Calculated properties

- rhombohedral CrFeO3 (R3c), +2% biaxial strain in the (0001) plane, other dimensions held: SevenNet-0 (machine-learned potential) strain energy 9.348 meV/atom, average in-plane stress (tensile positive) 7.096 GPa
- normal spinel magnesium orthostannate: PBEsol+D3(BJ) (remark: without LO-TO splitting) ω_max(Γ) 718 cm-1
- monoclinic ordered Ge0.5Si0.5O2 (C2): DFT-LDA calculated E_g^dir 4.369 eV
- rhombohedral ordered AlAs0.75Sb0.25 (R3m): GFN1-xTB (tight binding) lowest zone-center optical phonon frequency (negative if imaginary) -26.00 cm-1
- orthorhombic titanium monosilicide (TiSi) (Cmmm): GGA-PBE average volume per atom 14.6 Å^3/atom
- orthorhombic Ta3TiSi8 (C222), +1.2% uniaxial strain along [010]: DFT-LDA DOS near E_F (about ±0.4 eV) 0.315 states/eV per atom
- In2GaAlS6 (P-6m2): PBE+D4 formation energy per atom -0.73 eV atom⁻¹
- cubic ScFeTe3 (Pm-3m): GGA-PBE DOS near E_F (about ±0.2 eV) 1.530 states/eV per atom, spin polarisation of the electronic states near the Fermi level -51.59 %, largest on-site spin moment 2.132 μB
- trigonal GeBi4Te7 (P-3m1), -3% biaxial strain in the (0001) plane: rev-vdW-DF2 lattice parameter along the a axis 4.263 angstrom, unit-cell parameter c 24.90 angstrom, calculated density 7.635 g/cc, mean distance to the closest neighbouring atom 3.053 angstrom, minimum first-shell distance around Ge 2.986 angstrom, longest Ge–X distance (X = first-shell neighbor) 2.986 angstrom; vs experimental value: unstrained GeBi4Te7 (GeSb4Te7 type, trigonal, P-3m1): a = 4.36 Å; unstrained GeBi4Te7 (hexagonal, P-3m1): density 7.61 g/cm³
- AuInF4 (Cmmm): PET-MAD-S 1.6+D3(BJ) (machine-learned potential) lowest zone-center optical phonon frequency (negative if imaginary) -63.38 cm-1
- tetragonal Ba2TaIrO6 (P4/mmm): rSCAN DOS near E_F (about ±0.2 eV) 0.137 states/eV per atom
- MgLu2O4 (I4/mmm): HSE06@PBE calculated energy gap 5.20 eV
- BaGeO3 (P212121): WC average volume per atom 16.8 Å^3/atom
- Ni2Cu3Al5 (P4/mmm): SevenNet-l3i5 (machine-learned potential) (remark: doubtful: it relaxed to a cell whose proportions differ from the given one's by over 8%) bulk modulus 138 GPa
- BiSbSeTe2, sheet: HSE06 hybrid DFT calculated E_g^dir 1.702 eV
- cubic strontium titanate: PET-OMat-S (machine-learned potential) bulk modulus 169 GPa; vs experimental value: bulk modulus 174 GPa (cubic perovskite, adiabatic)
- trigonal MgHg5Se3Te3 (P3m1): GGA-PBEsol calculated density 7.286 g/cc, mean distance to the closest neighbouring atom 2.692 angstrom, lattice parameter along the a axis 4.456 angstrom, average nearest-neighbor distance at the 4-coordinate Hg site 2.742 angstrom
- monoclinic ordered Sb2S1.5Se1.5 (Pm), +1% uniaxial strain along [010]: HSE06 hybrid DFT calculated E_g^dir 1.488 eV; vs experimental value: Sb2S1.5Se1.5 (alloy, Pnma): band gap 1.33 eV (nanostructure, optical absorption)
- β-zirconium (Im-3m): PET-MAD-S 1.6 (machine-learned potential) average volume per atom 23.2 Å^3/atom; vs experimental value: volume 23.72 Å³/atom (diffraction)
- orthorhombic CsNiAsO4 (Pna2_1): r2SCAN meta-GGA magnetic moment per atom 0.29 μB per atom
- orthorhombic La3TaO7 (Cmmm), +1% biaxial strain in the (001) plane: GGA-PBE (remark: doubtful) reciprocal of the direction-averaged inverse hole effective mass 1.496 m_e
- tetragonal K2NiO2 (I4/mmm), -3% biaxial strain in the (001) plane: GGA-PBEsol (remark: without LO-TO splitting) ω_max(Γ) 826 cm-1
- Cr3Se4, sheet, +2% uniaxial strain along a shortest lattice vector: PW91 calculated energy gap 0.00 eV
- LiVF4 (I41md): GGA-PBE largest on-site spin moment 1.873 μB
- monoclinic ordered GeS0.25Se0.75 (Pm), -3% biaxial strain in the (001) plane: rev-vdW-DF2 lattice parameter along the a axis 4.242 angstrom, cell parameter along the b axis 3.726 angstrom, unit-cell parameter c 11.03 angstrom, calculated density 5.328 g/cc, mean distance to the closest neighbouring atom 2.526 angstrom, minimum first-shell distance around Ge 2.444 angstrom
- MoSi2-type TaNi2, at 10 GPa: GGA-PBEsol volume change -3.822 %
- hexagonal ordered Ge1.5Si1.5N4 (P-6), +1% uniaxial strain along [0001]: GGA-PBEsol strain energy 1.444 meV/atom, applied uniaxial stress (σ > 0 for tension) 4.195 GPa
- rhombohedral ordered Hf0.6Zr0.4C (R-3m), +1.8% shear strain between [0001] and [1-100]: r2SCAN meta-GGA DOS near E_F (about ±0.2 eV) 0.124 states/eV per atom
- monoclinic Mn2AlF9 (C2/c): PBE+U magnetic moment per atom 0.67 μB per atom
- cubic MgCAg3 (Pm-3m): GGA-PBEsol DOS near E_F (about ±0.2 eV) 0.180 states/eV per atom
- tetragonal La2LuFeO6 (P4/mmm), at 5 GPa: rVV10 D(E_F) 0.482 states/eV per atom, spin polarisation of the electronic states near the Fermi level -82.06 %, largest on-site spin moment 2.029 μB
- SrCaRu2O6 (P4/mmm), at 8 GPa: revPBE calculated energy gap 0.00 eV